compound, space group, system, method, theoretical E_g^dir [eV], measured
3C-aluminum nitride, -, "+2% equibiaxial strain in (001), other strain components zero", GW (G0W0@PBE), 5.192, "AlN (F-43m): smallest direct gap = 5.93 eV (film, spectroscopic ellipsometry)"
Ga7Sb5As2, R3m, at 2 gigapascals, PBE0+SOC, 0.646, -
Cd3HgTe4, R3m, -, hybrid DFT (HSE06), 0.914, "Cd0.75Hg0.25Te (alloy, F-43m): optical gap = 1.15 eV (film, electrodeposited as x = 0.72, annealed at 300 C with Hg loss, optical absorption)"
MgZnO2, P4/nmm, at 3 gigapascals, hybrid DFT (HSE06), 4.792, "MgZnO2 (alloy, P63mc): band gap = 4.5 eV (film)"
antiperovskite Mg3NSb, -, same cell size and shape as Mg3NBi, vdW-DF-cx, 1.113, "Mg3NSb (Pm-3m): smallest direct gap = 1.3 eV (film, 295 K, optical absorption onset)"
ScGaN2, C2/m, -, hybrid DFT (HSE06), 2.554, -
CaO2 (calcium peroxide), Immm, at 2.5 gigapascals, WC, 2.351, -
MgB2GeN4, I-42m, at 8 gigapascals, TM, 3.263, -